HgSe2Zn (Pmn21, #31); evGW@r2SCAN; calculated bandgap: 0.6 eV
AlCu2Mg8Zn (P422, #89); LAK; near-Fermi-level density of states (DOS, window half-width ≈ 0.4 eV): 0.335 states/eV per atom
BeTe (F-43m, #216), +0.5% biaxial strain in the (111) plane; DD-PBE0; calculated E_g^dir: 4.394 eV; vs expt.: unstrained BeTe (F-43m): smallest direct gap = 4.1 eV (298 K)
AlRu (P4/mmm, #123); PBEsol; ρλ along the c-axis: 5.480 10⁻¹⁶ Ω m²
Ga5HfY2 (I4mm, #107); r2SCAN; atomic volume: 20 Å³ per atom
HfSSe5Sn2 (P3m1, #156); r2SCAN+D3(BJ); formation energy from the elements: -0.9 eV/atom
Cu2SiS3 (Cmc21), +2% uniaxial strain along [100]; B3LYP; calculated E_g^dir: 2.924 eV; strain-induced change in total energy: 2.099 meV atom⁻¹; longitudinal stress in uniaxial tension (+) or compression (−): 1.772 GPa; vs expt.: unstrained Cu2SiS3 (Cc): band gap = 2.56 eV (powder)
HgPb2Se6Sn3 (Cm, #8); HSE06 (remark: doubtful); m_h* (harmonic average over directions): 0.333 m_0